Computed values

Within MACE-MPA-0 (machine-learned potential), Ti3VMoN5 [R3m] is found to have a shear modulus (Hill average) of 122.7 GPa, a Young's modulus (Hill average) of 317.5 GPa, an elastic constant C11 of 428.3 GPa, an elastic constant C12 of 165.6 GPa, an elastic constant C13 of 197.8 GPa and an elastic constant C33 of 340.1 GPa.
CsCoCl3 [P63/mmc] was studied in r2SCAN, where its largest spin moment on one atom equals 2.620 μB. In experiments on it, the ordered moment is 3.11 μB (for Co, extrapolated to 0 K, by neutron diffraction, on a single crystal).
Within TM, LaMn2Si2N [Cmmm] (-1% uniaxial strain along [100]) is found to have a density of states within about 0.4 eV of the Fermi level of 0.588 states/eV per atom and a largest spin moment on one atom of 2.114 μB.
Within LDA+SOC, MnNiAl2 [P4/mmm] is found to have a density of states within about 0.2 eV of the Fermi level of 0.491 states/eV per atom, a largest spin moment on one atom of 2.134 μB and a largest orbital moment on one atom, in size of 0.027 μB.
Within HSE06, Bi2Te3 [Fdd2] (+2% biaxial strain in the (100) plane) is found to have a calculated band gap of 0.71 eV. As measured, unstrained Bi2Te3 (tellurobismuthite, R-3m) has a band gap of 0.15 eV.
Within PBEsol+SOC, NiAu3 [I4/mmm] (remark: doubtful: the average over energy may be far from the value at the Fermi level itself, and can even change the other way) is found to have a density of states within about 0.2 eV of the Fermi level of 0.584 states/eV per atom.
C7H8S [P21] (+1.2% biaxial strain in the (010) plane) was studied in LDA, where its hole mass (harmonic mean over directions) equals 5.080 m_e.
Within MS2, MnNiGa2 [P4/mmm] is found to have a magnetic moment of 0.57 μB per atom.